First-principles data

compound & space group & system & theory & remark & result & expt. \\
\hline
D03 Fe3Ge & - & -1.2% uniaxial strain along [111] & WC & - & D(E) averaged from about 0.2 eV below to about 0.2 eV above EF 0.839 states/eV per atom; average Fermi velocity 3.317 10⁵ m/s; spin polarization near the Fermi level -25.44 %; maximum spin magnetic moment on a single atom 2.525 μ_B & unstrained Fe3Ge (Pm-3m): ordered moment = 2.2 μB (for Fe, by magnetisation measurements) \\
Fe6CoNi2Si3 & Imm2, No. 44 & - & HSE12 & - & average volume per atom 11 Å³/atom & - \\
Co2SiGe2 & P-3m1, No. 164 & - & DFT-PBEsol & - & C33 249.4 GPa; C44 67.57 GPa; isotropic Poisson ratio (VRH) 0.354; longitudinal wave velocity of the polycrystalline aggregate 5.622 km/s; transverse acoustic velocity vT in polycrystalline form 2.675 km/s; θD from elastic constants 382.6 K & - \\
Zr3PdPt2Zn3In3 & Imm2, No. 44 & at 5 GPa & DFT-HSE06 & - & average volume per atom 17 Å³/atom & - \\
LaAlTa2O8 & Imm2 & - & DFT-PBEsol & - & transverse acoustic velocity vT in polycrystalline form 2.570 km/s; θD from elastic constants 366.1 K & - \\
Ta3TiV2C6 & P3m1, No. 156 & - & DFT-r2SCAN & - & E_f -0.7 eV/atom & - \\
ordered SrSe0.8Te0.2 & I4/m, No. 87 & - & DFT-r2SCAN & - & direction-averaged hole mass mh (harmonic mean) 0.458 m0 & - \\
LiBaN & P4_2/mmc, No. 131 & - & PET-OMat-S (machine-learned potential) & - & average volume per atom 21 Å³/atom & - \\
Ti2CuAl3 & Pm, No. 6 & - & DFT-HSE06 & - & bulk modulus B 118 GPa & - \\
Cs2SrCaI2Br4 & I4/mmm, No. 139 & - & DFT-HSE06 & - & E_f -2.1 eV/atom & - \\
Ti5Ir3 & P4/mmm, No. 123 & - & r2SCAN+rVV10 & - & D(E) averaged from about 0.2 eV below to about 0.2 eV above EF 0.579 states/eV per atom & - \\
orthorhombic WO3 & Pbcn, No. 60 & - & DFT-PBEsol & - & lowest Γ-point phonon frequency excluding acoustic modes (imaginary reported as negative) 26.49 cm⁻¹ & - \\
Cu2ZnSnSeSTe2 & Cm, No. 8 & - & r2SCAN+D3(BJ)-ATM & - & D(E) averaged from about 0.2 eV below to about 0.2 eV above EF 0.070 states/eV per atom & - \\
ordered Mg0.5Cd0.5Te & Pmc2_1, No. 26 & - & mBEEF & - & average volume per atom 35 Å³/atom & - \\
Be5Pt & F-43m & +2.25% shear strain between [001] and [110] & DFT-r2SCAN & - & mean nearest-neighbour distance 2.210 Å; smallest first-neighbour distance of beryllium 2.085 Å; maximum first-shell bond length around beryllium 2.611 Å & - \\
Mg5STe4 & I-4 & - & DFT-PBEsol & - & bulk modulus B 40 GPa & - \\
SrMgSi & Pnma, No. 62 & - & PET-OMAD-S (machine-learned potential) & - & bulk modulus B 43 GPa & - \\
GaCl & Cmcm, No. 63 & +1.6% uniaxial strain along [001] & rVV10 & - & average volume per atom 26 Å³/atom & - \\
Ru2Ti3Al & Amm2, No. 38 & - & PET-OMat-S (machine-learned potential) & - & highest phonon frequency at q = 0 for the cell used in the calculation 341.6 cm⁻¹; mixing energy relative to RuAl2 and RuTi2 in the I4/mmm structure -1.544 meV/atom & - \\
Y2CuPt & Fm-3m, No. 225 & - & DFT-PBEsol & - & E_f -0.7 eV/atom & - \\
KAg2PTe4 & I-42m, No. 121 & - & DFT-r2SCAN & - & E_f -0.3 eV/atom & - \\
Na2KPO4 & I-42m, No. 121 & - & r2SCAN+D3(BJ)-ATM & doubtful: it includes the strain energy of another functional's geometry & E_f -2.4 eV/atom & - \\
FrCsAt2 & P4/mmm, No. 123 & +0.8% biaxial strain in the (001) plane & DFT-r2SCAN & - & strain energy 0.506 meV/atom; ⟨σ∥⟩ (tension positive) 0.186 GPa & - \\
Ba2MgIn3 & Cm, No. 8 & +0.75% biaxial strain in the (001) plane & DFT-r2SCAN & - & cell parameter a 12.38 Å; b 5.275 Å; unit cell dimension c 8.651 Å; crystallographic density Dx 5.327 g/cc; mean nearest-neighbour distance 3.218 Å; smallest first-neighbour distance of barium 3.578 Å & - \\
Ga3Al2BAs6 & P3m1, No. 156 & +1.6% biaxial strain in the (0001) plane & DFT-r2SCAN & - & lowest Γ-point phonon frequency excluding acoustic modes (imaginary reported as negative) 43.93 cm⁻¹ & - \\
Na2MgCdAs2 & P-4m2, No. 115 & - & DFT-r2SCAN & - & average volume per atom 23 Å³/atom & - \\
Sn3Se2 & I4/mmm, No. 139 & - & r2SCAN+rVV10 & - & average volume per atom 27 Å³/atom & - \\
ordered W1.5Mo1.5Pt & P-4m2, No. 115 & - & PET-OMat-S (machine-learned potential) & - & isotropic shear modulus μ (Hill approximation) 94.43 GPa; polycrystalline Young's modulus (Hill) 252.8 GPa; C11 318.0 GPa; C12 231.8 GPa; C13 232.0 GPa; C33 319.5 GPa & - \\
TaAg2In & P2/m & - & DFT-PBEsol & - & D(E) averaged from about 0.2 eV below to about 0.2 eV above EF 0.534 states/eV per atom; average Fermi velocity 4.269 10⁵ m/s; isotropic shear modulus μ (Hill approximation) 31.28 GPa; polycrystalline Young's modulus (Hill) 86.81 GPa; orientationally averaged unscreened plasma frequency 4.543 eV; direction-averaged ρλ 14.06 10⁻¹⁶ Ω m² & - \\
Cd2HgZnTe4 & R3m, No. 160 & - & Stillinger-Weber (force field) & - & average volume per atom 32 Å³/atom & - \\
Y3Ru2Ni & P4/mmm, No. 123 & - & DFT-HSE06 & without LO-TO splitting & highest-frequency Γ mode without LO–TO splitting 222 cm⁻¹ & - \\
BaSr2MgSi2O8 & P-3m1, No. 164 & - & SevenNet-l3i5 (machine-learned potential) & - & E_f -3.0 eV/atom & - \\